{"formula": "GaB₃N₃P", "sg": "R3m", "xc": "PET-OMat-S (machine-learned potential)", "C44 [GPa]": 127.0, "ν_H": 0.273, "aggregate compressional wave velocity V_P [km/s]": 9.377, "shear sound speed (polycrystalline) [km/s]": 5.241, "elastic Debye temperature θ_D [K]": 842.4}
{"formula": "Pd2Ag2Al", "sg": "I4/mmm", "xc": "EAM (force field)", "remark": "doubtful: it relaxed to a cell whose proportions differ from the given one's by over 8%", "C44 [GPa]": 52.97, "ν_H": 0.358, "aggregate compressional wave velocity V_P [km/s]": 4.335, "shear sound speed (polycrystalline) [km/s]": 2.040, "elastic Debye temperature θ_D [K]": 271.7}
{"formula": "KSrHgSb", "sg": "F-43m", "xc": "PBEsol", "C44 [GPa]": 21.43, "ν_H": 0.217, "aggregate compressional wave velocity V_P [km/s]": 3.042, "shear sound speed (polycrystalline) [km/s]": 1.828, "elastic Debye temperature θ_D [K]": 190.0}
{"formula": "HfZrTi2P2", "sg": "I4mm", "xc": "PET-OMat-S (machine-learned potential)", "C44 [GPa]": 103.0, "ν_H": 0.242, "aggregate compressional wave velocity V_P [km/s]": 6.191, "shear sound speed (polycrystalline) [km/s]": 3.613, "elastic Debye temperature θ_D [K]": 470.6}
{"formula": "Cd₂MnI₆", "sg": "P-31m", "xc": "rVV10", "C44 [GPa]": 6.01, "maximum site-projected spin moment [Bohr magnetons]": 4.518, "ν_H": 0.309}
{"formula": "Sc2RhAu", "sg": "P4/mmm", "xc": "MACE-MPA-0 (machine-learned potential)", "C44 [GPa]": 43.50, "ν_H": 0.331, "aggregate compressional wave velocity V_P [km/s]": 4.135, "shear sound speed (polycrystalline) [km/s]": 2.078, "elastic Debye temperature θ_D [K]": 263.6}
{"formula": "MgCdZn₂", "sg": "I4/mmm", "xc": "PET-MAD-S 1.6 (machine-learned potential)", "C44 [GPa]": 10.77, "ν_H": 0.396, "aggregate compressional wave velocity V_P [km/s]": 3.543, "shear sound speed (polycrystalline) [km/s]": 1.471, "elastic Debye temperature θ_D [K]": 190.8}
{"formula": "YCo₂Zn", "sg": "R3m", "xc": "PET-OMat-S (machine-learned potential)", "C44 [GPa]": 35.59, "ν_H": 0.300, "aggregate compressional wave velocity V_P [km/s]": 4.639, "shear sound speed (polycrystalline) [km/s]": 2.479, "elastic Debye temperature θ_D [K]": 320.5}
{"formula": "GaAlS₃", "sg": "R32", "xc": "PET-OMAD-S (machine-learned potential)", "C44 [GPa]": 33.22, "ν_H": 0.310, "aggregate compressional wave velocity V_P [km/s]": 6.419, "shear sound speed (polycrystalline) [km/s]": 3.366, "elastic Debye temperature θ_D [K]": 431.4}
{"formula": "Mg₄CuTl", "sg": "I422", "xc": "PET-OMat-S (machine-learned potential)", "C44 [GPa]": 12.38, "ν_H": 0.395}
{"formula": "BaSr2Al2MoO9", "sg": "P-3m1", "xc": "PET-MAD-S 1.6+D3(BJ) (machine-learned potential)", "C44 [GPa]": 82.04, "frequency of the highest optical mode at Γ in the computed cell [1/cm]": 799.3, "mixing energy relative to Sr₃Al₂MoO₉ and Ba₃Al₂MoO₉ in the P-3m1 structure [meV per atom]": 11.44, "ν_H": 0.245, "aggregate compressional wave velocity V_P [km/s]": 7.203, "shear sound speed (polycrystalline) [km/s]": 4.184}
{"formula": "HfRhNiSn", "sg": "F-43m", "xc": "r2SCAN", "C44 [GPa]": 67.45, "directionally averaged bare plasma frequency [eV]": 3.729, "bulk resistivity × MFP, directional mean [10⁻¹⁶ Ω m²]": 13.59, "ν_H": 0.403}
{"formula": "K₂AlH₅", "sg": "P4/mmm", "xc": "SevenNet-0 (machine-learned potential)", "C44 [GPa]": 10.74, "ν_H": 0.234, "aggregate compressional wave velocity V_P [km/s]": 4.563, "shear sound speed (polycrystalline) [km/s]": 2.688, "elastic Debye temperature θ_D [K]": 356.5}
{"formula": "CaInGe", "sg": "P3m1", "xc": "PET-OMAD-S (machine-learned potential)", "C44 [GPa]": 23.46, "ν_H": 0.280, "aggregate compressional wave velocity V_P [km/s]": 3.510, "shear sound speed (polycrystalline) [km/s]": 1.940, "elastic Debye temperature θ_D [K]": 219.4}
{"formula": "NbMoCo6", "sg": "P4/mmm", "xc": "MACE-MPA-0 (machine-learned potential)", "C44 [GPa]": 130.5, "ν_H": 0.290, "aggregate compressional wave velocity V_P [km/s]": 6.028, "shear sound speed (polycrystalline) [km/s]": 3.279, "elastic Debye temperature θ_D [K]": 475.0}
{"formula": "PdSn₂", "sg": "Fm-3m", "xc": "LDA", "C44 [GPa]": 21.98, "ν_H": 0.390, "aggregate compressional wave velocity V_P [km/s]": 3.907, "shear sound speed (polycrystalline) [km/s]": 1.657, "elastic Debye temperature θ_D [K]": 199.6, "experiment": "PdSn2 (tetragonal, I41/acd): Debye temperature = 172.2 K (calorimetric, low-temperature heat capacity)"}
{"formula": "Hg₂BeSSe₂", "sg": "P3m1", "xc": "PBEsol", "C44 [GPa]": 16.69, "ν_H": 0.376, "aggregate compressional wave velocity V_P [km/s]": 3.296, "shear sound speed (polycrystalline) [km/s]": 1.468, "elastic Debye temperature θ_D [K]": 172.4}
{"formula": "SrCuCl₄", "sg": "I4/mcm", "xc": "HSE06", "remark": "not the ground state", "C44 [GPa]": 7.84, "maximum site-projected spin moment [Bohr magnetons]": 0.651, "ν_H": 0.341, "aggregate compressional wave velocity V_P [km/s]": 4.055, "shear sound speed (polycrystalline) [km/s]": 1.991, "elastic Debye temperature θ_D [K]": 226.6}
{"formula": "Ti₅Cu₃", "sg": "P4/mmm", "xc": "MACE-MPA-0 (machine-learned potential)", "C44 [GPa]": 79.45, "ν_H": 0.347, "aggregate compressional wave velocity V_P [km/s]": 5.763, "shear sound speed (polycrystalline) [km/s]": 2.789, "elastic Debye temperature θ_D [K]": 376.8}
{"formula": "half-Heusler TiPdGe", "xc": "LDA", "C44 [GPa]": 81.58, "ν_H": 0.339, "aggregate compressional wave velocity V_P [km/s]": 5.621, "shear sound speed (polycrystalline) [km/s]": 2.772, "elastic Debye temperature θ_D [K]": 363.7}
{"formula": "Hf₃ScTi₄As₄", "sg": "I4mm", "xc": "MACE-MPA-0 (machine-learned potential)", "C44 [GPa]": 78.21, "ν_H": 0.289, "aggregate compressional wave velocity V_P [km/s]": 5.259, "shear sound speed (polycrystalline) [km/s]": 2.865, "elastic Debye temperature θ_D [K]": 369.9}
{"formula": "In₂GaAl₂N₅", "sg": "R3m", "xc": "PET-MAD-S 1.6 (machine-learned potential)", "C44 [GPa]": 68.24, "ν_H": 0.291, "Vickers hardness (empirical model) [GPa]": 12.63, "aggregate compressional wave velocity V_P [km/s]": 7.137, "shear sound speed (polycrystalline) [km/s]": 3.875, "elastic Debye temperature θ_D [K]": 552.8}
{"formula": "LiRuBi₂O₆", "sg": "R3", "xc": "r2SCAN", "remark": "not the ground state", "C44 [GPa]": 35.82, "maximum site-projected spin moment [Bohr magnetons]": 1.685, "ν_H": 0.298, "aggregate compressional wave velocity V_P [km/s]": 3.875, "shear sound speed (polycrystalline) [km/s]": 2.077, "elastic Debye temperature θ_D [K]": 297.0}
{"formula": "TiPt₂Cu", "sg": "I4/mmm", "xc": "SevenNet-0 (machine-learned potential)", "C44 [GPa]": 61.19, "ν_H": 0.398, "aggregate compressional wave velocity V_P [km/s]": 4.229, "shear sound speed (polycrystalline) [km/s]": 1.738, "elastic Debye temperature θ_D [K]": 239.3}